Computed values

RPBE predicts that a nanosheet of Cd3ZnF8 has an ionisation energy of 8.20 eV.

PBE+D3(BJ) gives berndtite (SnS2) (P-3m1, #164) a static dielectric constant ε0 of 15.4. Experimentally, SnS2 (P-3m1) has a static permittivity of 17.8 (in the basal plane).

MACE-MPA-0 (machine-learned potential) gives InGaAl2O6 (Cm) (remark: without LO-TO splitting) a highest-frequency Γ mode without LO–TO splitting of 788 cm^-1.

DFT (PBE) gives V3WNi2C (Fd-3m, #227) a unit-cell edge length a of 11.06 Å.

revPBE predicts that cubic perovskite BaTiO3 (+1.6% biaxial (001) strain at constant perpendicular cell length) has a computed minimum direct band gap of 1.809 eV. In the lab, unstrained BaTiO3 (Pm-3m) shows a band gap of 3.41 eV (thermal gap from high-temperature equilibrium conductivity (above 600 C), conductivity minimum vs PO2).

rev-vdW-DF2 gives SnGe3SSe3 (Pm, #6) (+1.5% uniaxial strain parallel to [001]) a volume per atom of 24.0 Å³/atom.

DFT (PBE) gives LaRu2Si2 (I4/mmm) a unit-cell edge length a of 4.240 Å, a c of 9.984 Å, a crystallographic density Dx of 7.349 g cm⁻³ and a nearest-neighbor distance averaged over all atoms of 2.569 Å. As measured, it has a = 4.22, c = 9.951 Å (diffraction).

DFT (PBEsol) predicts that a nanosheet of Re2Se3S (remark: doubtful) has an ionisation energy of 5.32 eV.

SevenNet-l3i5 (machine-learned potential) gives W2CuAl5 (P4/mmm, #123) (-0.8% uniaxial strain parallel to [100]) a volume per atom of 14.7 Å³/atom.

DFT (PBE) gives Y4Fe9Ge5 (R3m, #160) a heat of formation of -0.35 eV atom⁻¹.

PBE+U predicts that Cr3CoAg3O8 (C2/m, #12) has a highest spin magnetic moment among all atomic sites of 2.920 μ_B.

DFT (PBEsol) predicts that AgCuPdAl (F-43m) has a bulk modulus B0 of 154 GPa.

PBE+D3(BJ) predicts that CuAlCl4 (P2/m) (remark: doubtful) has a hole effective mass (harmonic mean over directions) of 4.746 mₑ.

LAK predicts that a nanosheet of Bi3SbSe6 (remark: doubtful) has an ionisation energy of 5.94 eV.

DFT (r2SCAN) gives GdNiSb (F-43m, #216) a magnetic moment of 2.33 μ_B/atom.

DFT (LDA) predicts that Ag9CuIn2Sn4 (Cm) (remark: doubtful: it includes the strain energy of another functional's geometry) has a heat of formation of 0.05 eV atom⁻¹.

DFT (PBE) predicts that La2ScTiO6 (P4/mmm, #123) (at a pressure of 8 GPa) has a unit-cell edge length a of 3.961 Å, a c of 7.916 Å, a crystallographic density Dx of 6.240 g cm⁻³ and a nearest-neighbor distance averaged over all atoms of 2.127 Å.

optB88-vdW gives ZrSnS2Se2 (P2/m) (+3% biaxial strain in the (100) plane, other dimensions held) a computed band gap Eg of 0.00 eV.

SevenNet-l3i5 (machine-learned potential) gives LaYScAlO6 (I-4) a frequency of the lowest Γ-point optical mode (negative values denote imaginary frequencies) of -173.9 cm^-1.

SevenNet-0 (machine-learned potential) gives Ti (Im-3m, #229) an E − E_fcc of -7.81 meV atom⁻¹.

WC gives Nb3Te4 (P63/m, #176) (-1% uniaxial strain parallel to [1-100]) a density of states within about 0.4 eV of the Fermi energy of 0.451 states/eV per atom.

DFT (PBE) predicts that FeTeS (P21/c) (+2% uniaxial strain along [010]) has a maximum first-shell bond length around tellurium of 2.747 Å and a mean lateral strain ε_lat of -0.271 %.

PBEsol+U predicts that MnGeO4 (Cmmm, #65) (+2% biaxial (001) strain at constant perpendicular cell length) has a magnetic moment of 0.00 μ_B/atom.

PBEsol+SOC predicts that NbN (Fm-3m) (remark: doubtful) has a ⟨vF⟩ of 8.220 10⁵ m/s.